[DFT (r2SCAN)] CaTa4O11 (space group P6322): lattice constant a = 6.222 Å, lattice constant c = 12.287 Å [experiment: a = 6.23, c = 12.22 Å (calciotantite)]
[HSEsol] AlB2-type MnB2: volume = 8 Å³ per atom [experiment: volume 7.93 Å³/atom (diffraction)]
[AM05] spinel ZnCr2S4: elastic constant C33 = 139 GPa, elastic constant C44 = 42.3 GPa, elastic constant C66 = 42.3 GPa
[rVV10] orthorhombic SiSe2: formation energy = -0.3 eV per atom [experiment: formation enthalpy -180 kJ/mol (298 K, thermochemical tables)]
[MS2] KSbSe2 (space group P-1) (remark: it relaxed far from the starting structure): volume = 33 Å³ per atom [experiment: volume 30.48 Å³/atom (diffraction)]
[HSEsol] spinel MnFe2O4 (space group #227): theoretical least direct gap = 1.46 eV
[SCAN] monoclinic WO2 (space group P21/c): net magnetic moment = 0.0 μB per atom
[r2SCANh] YbPO4 (space group #141): theoretical band gap = 3.2 eV
[PBEsol+U, on the crystal relaxed again in that, with a U of 3.32 eV on Co] rock-salt CoO (space group Fm-3m): highest phonon at Γ with LO-TO splitting = 530 cm⁻¹, LO phonon at Γ = 530 cm⁻¹ [experiment: zone-centre LO phonon 552 cm⁻¹ (rock-salt, 298 K, IR reflectance)]
[r2SCAN+D4] tetragonal KN3: lattice constant a = 6.073 Å, lattice constant c = 6.962 Å [experiment: a = 6.09, c = 7.06 Å (tetragonal, F5_2)]
[DFT-PBE] gurimite (Ba3V2O8) (remark: without LO-TO splitting): highest zone-center phonon frequency = 841 cm⁻¹
[MS2] Ti2AlN MAX phase: formation energy = -1.3 eV per atom
[MS2] hematite (Fe2O3): spin moment of Fe = 0.86 μB [experiment: ordered moment 5 μB (α, corundum, for Fe, approximate, neutron diffraction)]
[DFT (r2SCAN)] D019 YAl3 (space group P63/mmc): lattice constant a = 6.311 Å, lattice constant c = 4.541 Å [experiment: a = 6.276, c = 4.582 Å (Ni3Sn type, single crystal, X-ray diffraction)]
[HSEsol] Cr2SiO4 (space group Fddd) (remark: in its own antiferromagnetic order): net magnetic moment = 0.0 μB per atom
[PBE0] beta-PdH: bulk modulus = 188 GPa [experiment: bulk modulus 159 GPa (X-ray diffraction to 100 GPa)]
[DFT (LDA)] YbP (space group Fm-3m): volume = 20 Å³ per atom [experiment: volume 21.39 Å³/atom (diffraction)]
[r2SCAN+D4] Na2O2 (space group P-62m): lattice constant a = 6.143 Å, lattice constant c = 4.425 Å [experiment: a = 6.22, c = 4.47 Å (hexagonal)]
[vdW-DF2] orthorhombic perovskite NaMnF3: spin moment of Mn = 4.17 μB
[hybrid DFT (HSE06)] KAg2SbS4 (space group #121): lattice constant a = 6.811 Å, lattice constant c = 9.025 Å [experiment: a = 6.886, c = 8.438 Å (crystal structure determination)]
[hybrid DFT (HSE06)] BaAl4Se7 (space group #7), on the r2SCAN+rVV10 structure: theoretical band gap = 3.3 eV
[optB86b-vdW] CaC2-type LuC2: volume = 13 Å³ per atom
[vdW-DF2] cubic In2O3: volume = 14 Å³ per atom [experiment: volume 12.94 Å³/atom (diffraction)]
[optB88-vdW] ThS (space group #225): formation energy = -2.0 eV per atom [experiment: formation enthalpy -399.6 kJ/mol (298 K)]